DFT results

Calculations on CrCuSrS₃ (P2₁/m, no. 11) (spins up-down-up-down) with GGA-PBEsol yield a total magnetic moment per atom of 0.00 Bohr magnetons per atom.

With r²SCAN, we obtain for Al₂GaSb₃ (P3m1, no. 156) a mean atomic volume of 29.3 Å³ per atom.

Calculations on Ni2SiO4 (Fd-3m) with GGA-PBEsol yield a CBM effective mass of 0.96 m0.

Calculations on In₅Ti₃ (Pmmm, no. 47) with AM05 (remark: doubtful: it includes the strain energy of another functional's geometry) yield an E_f of -0.16 eV/atom.

With r²SCAN, we obtain for Cd₅Se₄Te (R3m, no. 160) a calculated smallest valence-to-conduction band gap at the same k-point of 0.455 eV. Experimentally, CdSe0.8Te0.2 (alloy, P63mc) has a band gap of 1.56 eV (film, optical absorption).

With HSE, we obtain for magnesium antimonate (P3̄1m, no. 162) (remark: doubtful) a harmonic mean of the directional hole effective masses of 3.104 m0.

With WC, we obtain for Al₃InP₄ (Amm2, no. 38) (+1% biaxial strain in the (100) plane) a strain energy of 2.167 meV/atom and a direction-averaged in-plane stress σip (positive for tension) of 1.561 GPa.

With GGA-PBEsol, we obtain for CoPtZrHf (F4̄3m, no. 216) a bulk modulus B0 of 171 GPa.